Calculated properties

formula & symmetry & system & functional & remark & maximum zone-center phonon frequency (no LO-TO splitting) [cm-1] & observed \\
\hline
pyrite-type MgO2 & - & +3% uniaxial strain along [001], other dimensions held & DFT-HSE06 & without LO-TO splitting & 966 & - \\
LaRuBiO6 & P312 & - & DFT-r2SCAN & without LO-TO splitting & 671 & - \\
stannite Cu2HgSiTe4 & I-42m & +3% biaxial strain in the (110) plane, other dimensions held & PET-MAD-S 1.6+D3(BJ) (machine-learned potential) & without LO-TO splitting & 325 & - \\
CaMgSF2 & P4mm & - & DFT-r2SCAN & without LO-TO splitting & 476 & - \\
NiFe & Cmmm & - & MACE-MPA-0 (machine-learned potential) & without LO-TO splitting & 244 & - \\
α-cristobalite GeO2 & P41212 & +3% biaxial strain in the (110) plane, other dimensions held & r2SCAN+D3(BJ)-ATM & without LO-TO splitting & 953 & unstrained GeO2 (rutile-type, P42/mnm): highest zone-centre phonon = 873 cm⁻¹ (300 K, micro-Raman spectroscopy) \\
hR24-WB3 & - & - & HISS+SOC & without LO-TO splitting & 1020 & - \\
BaLaSn2Ge2 & P-3m1 & - & PET-OMat-S (machine-learned potential) & without LO-TO splitting & 167 & - \\
LaNiAs & I41md & - & DFT-PBEsol & without LO-TO splitting & 255 & - \\
In2AlNSb2 & I-4m2 & - & DFT-PBEsol & without LO-TO splitting & 353 & - \\
Sm2ZnIn & P4/mmm & - & PET-OMat-S (machine-learned potential) & without LO-TO splitting & 113 & - \\
Ba2Ag2SeTeF2 & P4mm & - & DFT-HSE06 & without LO-TO splitting & 250 & - \\